Computed values

- HfZrCl$_8$ (P2, monoclinic), -1% biaxial strain in the (100) plane: MACE-MPA-0+D3(BJ) (machine-learned potential) V/N 27.7 Å^3/atom
- zinc-blende ZnTe: r²SCAN K$_0$ 50 GPa; vs expt.: bulk modulus = 50.9 GPa
- lithium aluminum telluride (R3m, rhombohedral): PBE+D3(BJ) computed smallest direct gap 0.358 eV
- HfTiMoS$_6$, sheet, on the lattice of HfSnMoS6: GGA-PBE computed energy band gap 0.00 eV
- SiGe3N4O2 (P1): PBE0@PBE computed energy band gap 5.32 eV
- WRh3 (P63/mmc): GGA-PBEsol electronic DOS in a window of about ±0.2 eV centered on the Fermi energy 0.731 states/eV per atom
- tetragonal ZnV$_2$O$_4$, +2.4% uniaxial strain along [110], other dimensions held: GGA-PBE electronic DOS in a window of about ±0.4 eV centered on the Fermi energy 0.660 states/eV per atom, maximum spin magnetic moment on a single atom 1.358 Bohr magnetons, E(ε) − E(0) 4.198 meV atom⁻¹, applied uniaxial stress (σ > 0 for tension) 5.760 GPa; vs expt.: unstrained ZnV2O4 (I41/amd): ordered moment = 0.65 μB (for V, 1.8 K, neutron powder diffraction)
- Sc2In3GaN6 (Cm), +1.2% biaxial strain in the (001) plane: PET-MAD-S 1.6 (machine-learned potential) V/N 11.8 Å^3/atom
- TiSi2O6 (C2), +0.8% uniaxial strain along [010]: GGA-PBEsol cell length a 9.396 Å, unit-cell edge length b 5.005 Å, c-axis lattice parameter 5.695 Å, D$_{calc}$ 2.481 g/cm^3, mean nearest-neighbor separation 1.647 Å, minimum first-shell distance around Ti 1.802 Å
- Mn3Ni3AsP2 (P-6): GGA-PBE (remark: not the ground state) E$_{form}$ -0.46 eV/atom
- NbWTiVO$_8$ (Cm, monoclinic): MACE-MPA-0 (machine-learned potential) VRH shear modulus G 39.85 GPa, Young's modulus (Voigt–Reuss–Hill average) 109.1 GPa
- Y3Sc2AlN6 (P3m1): PET-OMat-S (machine-learned potential) elastic constant C$_{44}$ 110.9 GPa
- MoCu (P4/mmm, tetragonal): DFT-LDA electronic DOS in a window of about ±0.2 eV centered on the Fermi energy 0.655 states/eV per atom, mean carrier speed at the Fermi energy 5.837 10⁵ m/s
- lanthanum lutetium oxide (P3m1, trigonal), +1.6% uniaxial strain along [0001]: PBE+D3(BJ) computed smallest direct gap 4.381 eV; vs expt.: LaLuO3 (Pnma): optical gap = 5.6 eV (at an unstated temperature, on a single crystal)
- lead selenite, sheet, +1.5% biaxial strain in its plane: PBE0@PBE CBM depth below vacuum 1.61 eV
- CoNi2Si6 (Immm), -2% uniaxial strain along [010]: r²SCAN d$_{max}$ from Co to its first coordination shell 2.302 Å, mean ε$_{trans}$ 0.752 %
- MoNbSe$_4$ (P$\bar{6}$m2, hexagonal): PBE+D3(BJ) V/N 20.3 Å^3/atom
- Cd2Mg2ZnTe5 (R3m): mBJ directionally averaged hole effective mass (harmonic mean) 0.421 m_e
- SnSi$_3$Ge$_4$ (P$\bar{4}$3m, cubic), -0.75% biaxial strain in the (111) plane: GGA-PBEsol cell length a 5.665 Å, D$_{calc}$ 4.508 g/cm^3, mean nearest-neighbor separation 2.433 Å, minimum first-shell distance around Ge 2.414 Å, d$_{max}$ from Ge to its first coordination shell 2.569 Å
- CuAl$_2$O$_2$S$_2$ (Imma, orthorhombic): GGA-PBEsol d$_{max}$ from Al to its first coordination shell 1.952 Å
- Na$_3$LiBr$_4$ (P$\bar{4}$3m, cubic): GGA-PBEsol VRH shear modulus G 2.59 GPa, Young's modulus (Voigt–Reuss–Hill average) 7.37 GPa, elastic constant C$_{11}$ 17.29 GPa, elastic constant C$_{12}$ 14.73 GPa, elastic constant C$_{44}$ 4.15 GPa
- Zn$_3$Bi$_2$S$_2$Cl$_8$ (C2/m, monoclinic), -0.5% biaxial strain in the (001) plane: MACE-MPA-0+D3(BJ) (machine-learned potential) V/N 23.6 Å^3/atom
- NbReS4, sheet, +1.6% biaxial strain in its plane: r²SCAN directionally averaged hole effective mass (harmonic mean) 1.528 m_e
- cubic BZO (Pm$\bar{3}$m, cubic), -2% uniaxial strain along [111]: PW91 computed smallest direct gap 3.270 eV; vs expt.: unstrained BaZrO3 (cubic perovskite, Pm-3m): smallest direct gap = 4.86 eV (UV-visible transmittance)